| Compound | Symmetry | Functional | Bulk modulus [GPa] | measured |
|---|---|---|---|---|
| NaCl-type SrSe | - | r2SCAN+D3 | 47 | bulk modulus = 45.2 GPa (powder) |
| orthorhombic Al2W3O12 | - | MS2 | 55 | - |
| alpha-Fe2O3 | R-3c | optB88-vdW | 175 | bulk modulus = 206.6 GPa (corundum) |
| Cu3SbSe4 | I-42m | r2SCANh | 66 | - |
| cubic BaF2 | Fm-3m, #225 | rev-vdW-DF2 | 58 | bulk modulus = 57 GPa |
| Be | P6_3/mmc, #194 | vdW-DF-cx | 115 | bulk modulus = 110 GPa (hcp) |
| antifluorite Mg2Si | - | DFT-r2SCAN | 59 | bulk modulus = 55 GPa |
| ReB4 | P63/mmc | r2SCAN+D4, Reuss's bound, as under hydrostatic pressure | 317 | - |
| ZrSiS | P4/nmm, #129 | rVV10 | 122 | bulk modulus = 141 GPa (tetragonal PbFCl-type, high-pressure synchrotron XRD) |
| ilmenite-type MgTiO3 | - | PBE0 | 181 | bulk modulus = 161 GPa (single crystal, high-pressure single-crystal X-ray diffraction) |
| KTP-type RbTiO(PO4) | - | r2SCAN+D3 | 92 | - |
| orthorhombic LaGaO3 | Pnma | PBEsol, under hydrostatic pressure | 171 | bulk modulus = 172 GPa (isothermal equation of state from diffraction to 2.2 GPa) |